Calculated properties

Task: estimate the PET-OMat-S+D3(BJ) (machine-learned potential) result for GeSiP2 (Cm).
Answer: volume 20 Å³/atom

Task: estimate the r²SCAN+D3(BJ) result for rhombohedral SbI3 (R-3).
Answer: volume 42 Å³/atom
Experimentally, it has a volume of 42.20 Å³/atom (diffraction).

Task: estimate the PET-MAD-S 1.6+D3(BJ) (machine-learned potential) result for HgCdSTe (R3m).
Answer: volume 30 Å³/atom

Task: estimate the PET-MAD-S 1.6 (machine-learned potential) result for Sn3Ge3C2 (R3m).
Answer: volume 21 Å³/atom

Task: estimate the GFN1-xTB (tight binding) result for SnGe2 (C2/m).
Answer: volume 27 Å³/atom

Q: What does LDA give for CsInF3 (Fm-3m)?
A: The volume is 19 Å³/atom.

Q: What does PBEsol give for Ag2AlGaSe2Te2 (C2)?
A: The volume is 27 Å³/atom.

Task: estimate the r²SCAN result for NaLiNb2O6 (C2/c).
Answer: volume 13 Å³/atom

Q: What does PET-OMat-S (machine-learned potential) give for antifluorite Na2Te?
A: The volume is 33 Å³/atom.
As measured, it has a volume of 32.42 Å³/atom (diffraction).

Task: estimate the PBE result for ZnTlAlO4 (R3m).
Answer: volume 12 Å³/atom

Task: estimate the PBE result for löllingite (FeAs2).
Answer: volume 15 Å³/atom
In the lab, it shows a volume of 15.24 Å³/atom (diffraction).

Q: What does optB88-vdW give for WMoTe4 (C2/m)?
A: The volume is 27 Å³/atom.